rev-vdW-DF2 run on MoS4W (#187), neutral Mo-on-S antisite defect (Mo_S) (next to 3 Mo), biaxially strained by -1% in the (0001) plane, cell of 24 atoms (remark: doubtful) finished: net spin moment of the cell = 2.001 μB, largest spin moment on one atom = 1.659 μB
DFT (PBE) run on A15 Nb3Ga (Pm-3n), Hf substituting for Nb, 1 in 24 finished: lattice constant a = 5.188 Å, mean distance from the doped site to its 14 nearest neighbours = 3.044 Å, change in volume per atom = 0.717 %
rVV10 run on MoO6W (#31), nanosheet, 3L finished: mean electron effective mass = 0.55 m_e
PBE0 run on B6P (#166) finished: computed widest gap near the Fermi level = 3.944 eV, computed gap between filled and empty levels = 3.944 eV; vs lab value: band gap = 3.3 eV (boron carbide type, 300 K, indirect, E perpendicular to c, optical absorption)
optB88-vdW run on InAlAsSb (R3m), (11-20) surface, 4.3 Å film (remark: doubtful: it includes the strain energy of another functional's geometry) finished: surface energy = 0.43 J/m2
DFT (PBEsol) run on Ga13Ge2 (R-3m), Cl substituting for Ga (next to 2 Ge), 1 in 26 (remark: doubtful: it includes the strain energy of another functional's geometry) finished: substitution energy = -1.23 eV
DFT-LDA run on TiCl4 (P2/c) finished: formation energy = -1.83 eV/atom
DFT (PBE) run on ClHfN, Nb at the Hf position (Nb_Hf) in a sheet, 1 out of 8 (remark: doubtful) finished: net spin moment of the cell = 0.112 μB, largest spin moment on one atom = 0.036 μB
HSE06+D3(BJ) run on wurtzite InSb (10-10) (#186), 4.0 Å thick finished: electron affinity = 3.40 eV; vs lab value: InSb (zincblende, F-43m): electron affinity = 4.59 eV (298 K)
DFT (PBE) run on SiTa2V3 (10-10) (#194), 4.3 Å thick finished: surface energy = 2.91 J/m2
PET-OMat-S (machine-learned potential) run on Fe8MoTi2W (#156) finished: formation energy = -0.14 eV/atom
r2SCAN meta-GGA run on infinite-layer FeO2Sr finished: density of states within about 0.4 eV of the Fermi level = 0.261 states/eV per atom, spin polarisation near the Fermi level = -57.67 %, largest spin moment on one atom = 3.324 μB; vs lab value: ordered moment = 3.6 μB (for Fe, 10 K, neutron powder diffraction)